Simulation summary

Calculations on the (11-20) surface of Na6SbBi (space group P-6m2) (8.1 Å film) with PBE+D3 yield a work function of 3.06 eV.
Calculations on a sheet of C (space group R-3m) (1 layer) with GGA-PBE yield a work function of 4.50 eV. As measured, C (graphene monolayer, P63/mmc) has a work function of 4.4 eV (monolayer, UPS).
Calculations on a film, in (10-10) orientation, of intermetallic PtPb (about 11 Å thick) with rVV10 yield a work function of 4.22 eV.
Calculations on a 2D slab of ordered Sn0.5Ge0.5Se2 (space group P2/m, monoclinic) (3 layers) with optB86b-vdW yield a work function of 5.83 eV.
With GGA-PBE, we obtain for a (010) slab of Ti2CN (space group C2/m, monoclinic) (4.5 Å film) a work function of 3.37 eV.
Calculations on a (100) slab of intermetallic Ru3Ga (space group I4/mmm, tetragonal) (7.4 Å film) with DFT-LDA yield a work function of 5.12 eV.
With GGA-PBEsol, we obtain for a (100) slab of tungsten iron cobalt phosphide (WFeCo2P2) (space group Pmn21, orthorhombic) (3.6 Å film) a work function of 4.84 eV.
Calculations on a (010) slab of B27 iron monoboride (7.4 Å film) with r²SCAN (remark: doubtful) yield a work function of 4.78 eV. As measured, FeB (Pnma) has a work function of 3.6 eV.
With rSCAN, we obtain for a (100) slab of ZrTiGe2Si2 (space group C2, monoclinic) (8.7 Å film) a work function of 4.13 eV.
Calculations on a (11-20) slab of tantalum tungsten nitride (TaWN2) (space group P-6m2, hexagonal) (8.7 Å film) with vdW-DF-cx yield a work function of 4.63 eV.
With r²SCAN+rVV10, we obtain for a (001) slab of α-Sr2VO4 (6.3 Å film) a work function of 1.99 eV.
Calculations on the (010) surface of Ti5CN4 (space group Immm) (4.3 Å film) with GGA-PBE yield a work function of 2.81 eV.
With GGA-PBEsol, we obtain for a (11-20) slab of hafnium tungsten nitride (HfWN2) (space group P-6m2, hexagonal) (5.8 Å film) a work function of 4.17 eV.
Calculations on a (010) slab of W2MoGeSi5 (space group Cm, monoclinic) (4.6 Å film) with r²SCAN yield a work function of 4.54 eV.
Calculations on a (010) slab of Ti4CN3 (space group C2/m, monoclinic) (6.0 Å film) with r²SCAN yield a work function of 3.50 eV.
Calculations on a (0001) slab of niobium monocarbide (NbC) (space group P63/mmc, hexagonal) (11.1 Å film) with RPBE yield a work function of 3.44 eV. In the lab, NbC (Fm-3m) shows a work function of 3.8 eV.
With r²SCAN+D3(BJ), we obtain for a 2D slab of TlGaSeTe (space group R3m, rhombohedral) (4 layers) (remark: doubtful) a work function of 5.04 eV.
With GGA-PBE, we obtain for the (110) surface of Ru2Pt2NiAl5 (space group P4mm) (8.7 Å film) a work function of 4.79 eV.
With DFT-LDA, we obtain for a (001) slab of orthorhombic TiNiSi (space group Pnma, orthorhombic) (10.4 Å film) a work function of 4.01 eV.
With GGA-PBEsol, we obtain for a (001) slab of C54 titanium digermanide (space group Fddd, orthorhombic) (6.6 Å film) a work function of 4.18 eV.
Calculations on a (001) slab of W2MoSiGe5 (space group C2, monoclinic) (20.2 Å film) with revTPSS yield a work function of 4.39 eV.
Calculations on the (11-20) surface of Ti4CdAlC2 (space group P-6m2) (6.1 Å film) with GGA-PBEsol yield a work function of 3.36 eV.
Calculations on a (111) slab of gold (Au) (space group Fm-3m, cubic) (9.6 Å film) with GGA-PBE yield a work function of 5.18 eV. When it is measured, the work function is 5.3 eV (single crystal, (111) face).
With GGA-PBE, we obtain for a (11-20) slab of intermetallic CoFe (space group P-6m2, hexagonal) (6.1 Å film) (remark: doubtful) a work function of 4.46 eV.